In the lab, BaO (NaCl type, Fm-3m) shows a smallest direct gap of 3.98 eV (single crystal, 2 K, direct gap at X point). rev-vdW-DF2 predicts that BaO (P4/nmm) has a calculated smallest direct gap of 3.062 eV. HSE06 hybrid DFT predicts that CdO8Sc4Zn (F-43m) (on the lattice of ZnCdIn4O8) has a calculated smallest direct gap of 4.424 eV. Experiment gives unstrained BaZrO3 (cubic perovskite, Pm-3m) a smallest direct gap of 4.86 eV (UV-visible transmittance). r2SCAN meta-GGA predicts that BaZrO3 (I4/mcm) (-1.5% uniaxial strain along [001], other dimensions held) has a calculated smallest direct gap of 3.852 eV. HSE06@PBE predicts that Ca2NF (P-3m1) has a calculated smallest direct gap of 2.579 eV. GFN1-xTB (tight binding) predicts that ordered Ge0.375Si0.625 (Amm2) (-2% biaxial strain in the (100) plane) (remark: doubtful: the gap is so narrow that the bands may be crossed or inverted) has a calculated smallest direct gap of 0.217 eV. Experimentally, O4TaY (C2/c) at ambient pressure has an optical gap of 5.0 eV (single crystal, absorption edge from Tauc plots of polarized transmittance). HSE06@PBE predicts that M'-type O4TaY (at 5 GPa) has a calculated smallest direct gap of 6.342 eV. r2SCAN+rVV10 gives Cu3Al3N2F6 (P-4m2) a calculated smallest direct gap of 0.407 eV. Experimentally, AlAs (F-43m) has a smallest direct gap of 3.0 eV (298 K). GW (G0W0@PBE) gives wurtzite AlAs (P63mc) a calculated smallest direct gap of 2.562 eV. HSE06 hybrid DFT predicts that Ba2CaO9Ti3 (Cmmm) has a calculated smallest direct gap of 3.424 eV. DFT (PBE) predicts that ScAlN2 (I-42d) has a calculated smallest direct gap of 2.713 eV. PBE0 gives AsGa3Sb2 (Imm2) (+5.4% shear strain between [010] and [001]) a calculated smallest direct gap of 1.169 eV. HSE06 hybrid DFT gives a nanosheet of GeSe (-1% uniaxial strain in its plane, at right angles to a shortest lattice vector) a calculated smallest direct gap of 1.212 eV. DFT-LDA predicts that Bi2GeSb2Te7 (P-3m1) has a calculated smallest direct gap of 0.224 eV. HSE06 hybrid DFT gives AuCo4GaS8 (F-43m) (at 4 GPa) a calculated smallest direct gap of 2.066 eV. HSE06+D3(BJ) predicts that Ag3Bi2SbS6 (P-3m1) (remark: doubtful) has a calculated smallest direct gap of 1.446 eV. AM05 predicts that ZrS2 (P21/c) has a calculated smallest direct gap of 0.868 eV. In the lab, unstrained BaCu2S2 (α, Pnma) shows a band gap of 2.3 eV. GW (G0W0@PBE) predicts that β-BaCu2S2 (+2% uniaxial strain along [100]) has a calculated smallest direct gap of 0.820 eV. HSE06 hybrid DFT gives K2NbO6Ta (P4/mmm) (+2.4% uniaxial strain along [001]) a calculated smallest direct gap of 3.155 eV. HSE06@PBE predicts that Ga2AlPAs2 (Cm) (+2% biaxial strain in the (001) plane) has a calculated smallest direct gap of 1.788 eV. When Bi2S3 (Pnma) is measured, the smallest direct gap is 1.7 eV (electrodeposited film). HSE03 predicts that Bi2S3 (C2/m) has a calculated smallest direct gap of 1.604 eV. DFT (PBEsol) gives AgAuS (Fddd) (remark: doubtful: the gap is so narrow that the bands may be crossed or inverted) a calculated smallest direct gap of 0.970 eV. r2SCAN0 gives AsGa3P2 (P3m1) a calculated smallest direct gap of 3.083 eV. As measured, Mg0.25Zn0.75O (alloy, wurtzite, P63mc) has a band gap of 3.8 eV (film, 300 K, optical absorption). HSE06@PBE gives ordered Mg0.25Zn0.75O (Pm) a calculated smallest direct gap of 2.992 eV. PW91 predicts that AlN3Sc2 (Imm2) (on the lattice of In2AlN3) has a calculated smallest direct gap of 2.526 eV. mBJ+SOC gives Ba3Ge2 (P43212) a calculated smallest direct gap of 0.809 eV. DFT (PBE) gives HfO4Si (Cmmm) a calculated smallest direct gap of 1.834 eV. PBE0 predicts that As3Ga2In3P2 (R3m) has a calculated smallest direct gap of 1.282 eV. DFT-LDA predicts that Ag2NaPS4 (I-42m) has a calculated smallest direct gap of 1.926 eV. DFT (PBEsol) predicts that Al4GaN6Y (Cm) (+4.5% biaxial strain in the (100) plane) has a calculated smallest direct gap of 2.484 eV. DFT (PBE) gives GeSi2O6 (C222) (+1.5% biaxial strain in the (001) plane) a calculated smallest direct gap of 4.553 eV. r2SCAN meta-GGA gives HfZrO4 (P-4m2) (-2% biaxial strain in the (001) plane) a calculated smallest direct gap of 5.065 eV. SCAN predicts that HgAl2S4 (I-4) (on the lattice of HgGa2S4) has a calculated smallest direct gap of 2.504 eV.